Computed values

With HISS, we obtain for Re2MoS5Se (Cm) a calculated E_g (direct) of 1.405 eV.
With HSE06, we obtain for yttrium indium selenide (YInSe2) (R-3m) a calculated E_g (direct) of 2.012 eV.
With LDA, we obtain for barium gold antimonide (Ba2AuSb) (R-3m) a calculated E_g (direct) of 0.882 eV.
Calculations on AsP3O4F4 (P1) with DD-RSH-CAM yield a calculated E_g (direct) of 7.556 eV.
Calculations on Al7P2As3Bi2 (R3m) with HSE06 yield a calculated E_g (direct) of 0.527 eV.
Calculations on Cs3RbS2 (P-4m2) (at 1.5 GPa) with PBE0-1/3 yield a calculated E_g (direct) of 4.286 eV.
With HSE06, we obtain for scandium bismuth sulfide (ScBiS3) (R3c) (uniaxially strained by +0.8% along [1-100]) a calculated E_g (direct) of 2.489 eV, an elastic strain energy of 0.266 meV atom⁻¹ and a uniaxial tensile stress (negative in compression) of 0.450 GPa.
With v2-sregTM, we obtain for CsMgSbCl6 (P312) a calculated E_g (direct) of 3.684 eV.
With HSEsol, we obtain for o-hafnium oxide (Pca21) (+1.2% [100]/[010] shear strain) a calculated E_g (direct) of 6.137 eV. Measurements on unstrained HfO2 (monoclinic, P21/c) find a smallest direct gap of 5.61 eV (powder, 300 K, diffuse reflectance).
With HSE06, we obtain for CaBiS2Br (C2/m) ((010) in-plane biaxial strain of +3%) a calculated E_g (direct) of 2.959 eV.
With DD-r2SCANH, we obtain for Ca2Si3GeO10 (P-1) a calculated E_g (direct) of 8.300 eV.
With r2SCAN, we obtain for ZnGa2STe2Se (P1) (+1.6% biaxial strain in the (100) plane, other dimensions held) a calculated E_g (direct) of 1.365 eV.
With SCAN+rVV10, we obtain for AlAs (P42/mnm) a calculated E_g (direct) of 1.887 eV. As measured, AlAs (zincblende, F-43m) has a smallest direct gap of 3.02 eV (300 K, earlier measurement quoted from literature).
Calculations on NaLi2Zr3Rh3Sn3 (Imm2) (P = 9 GPa) with PBEsol yield a calculated E_g (direct) of 1.531 eV.
Calculations on lanthanum cobalt hydride (LaCoH6) (R-3m) ((0001) in-plane biaxial strain of -1.5%) with HSE06 yield a calculated E_g (direct) of 3.420 eV.
Calculations on InSbO4 (indium antimonate) (I41/amd) with LDA yield a calculated E_g (direct) of 1.079 eV.